First-principles data

[r2SCAN meta-GGA] Sc4Zn3Ga [R-3m]: V/N = 18.5 Å3/atom
[r²SCAN+rVV10] Li4Pm3TmTe8 [R-3m]: V/N = 29.2 Å3/atom
[r2SCAN meta-GGA] CsTiON [Pca2_1, No. 29]: V/N = 19.2 Å3/atom
[r2SCAN meta-GGA] HfPd3Pt4 [Immm, No. 71]: V/N = 15.6 Å3/atom
[r²SCAN+U] Ag2CuRhO4 [P2/m]: V/N = 12.6 Å3/atom
[r2SCAN meta-GGA] HfTaNb2C4 [P2/m]: V/N = 11.5 Å3/atom
[r2SCAN meta-GGA] Sc5IrAg4 [P4/mmm, No. 123]: V/N = 19.2 Å3/atom
[r2SCAN meta-GGA] Hf4PdC2 [Cmcm, No. 63]: V/N = 15.8 Å3/atom
[r2SCAN meta-GGA] Cr2CAs [R-3m, No. 166]: V/N = 12.1 Å3/atom
[r²SCAN+U] MnPdTeO6 [P-31c, No. 163]: V/N = 11.7 Å3/atom
[r²SCAN+U+rVV10] K2VI4Br2 [C2/m, No. 12]: V/N = 34.8 Å3/atom
[r2SCAN meta-GGA] Sr2Ni3GaGe4 [P-4m2, No. 115]: V/N = 17.9 Å3/atom
[r2SCAN meta-GGA] calcium tellurate [P2_1/c, No. 14]: V/N = 12.9 Å3/atom; vs lab value: CaTeO4 (Pna21): volume = 16.87 Å³/atom (293 K, diffraction)
[r2SCAN meta-GGA] Ba2Pd4In5 [Fmmm, No. 69]: V/N = 25.3 Å3/atom
[r2SCAN meta-GGA] YMgNi2In4 [Amm2, No. 38]: V/N = 19.9 Å3/atom
[r²SCAN+U] KTl2PuBr6 [P2_1/c, No. 14]: V/N = 37.0 Å3/atom
[r2SCAN meta-GGA] TaRh9Sn2 [P4/mmm, No. 123]: V/N = 14.9 Å3/atom
[r2SCAN meta-GGA] Ni5RhSe8 [F-43m, No. 216]: V/N = 17.9 Å3/atom
[r2SCAN meta-GGA] PaRhSbH [P3m1, No. 156]: V/N = 17.3 Å3/atom
[r²SCAN+rVV10] La5AlS4 [I4/m, No. 87]: V/N = 26.7 Å3/atom
[r2SCAN meta-GGA] PuPb2 [I4_1/amd, No. 141]: V/N = 28.9 Å3/atom
[r2SCAN meta-GGA] ScCo2RhB [P4/mmm, No. 123]: V/N = 12.3 Å3/atom
[r2SCAN meta-GGA] Sr2PdPt [P4/mmm, No. 123]: V/N = 25.0 Å3/atom
[r2SCAN meta-GGA] YSc(AsO4)2 [I-4m2]: V/N = 12.3 Å3/atom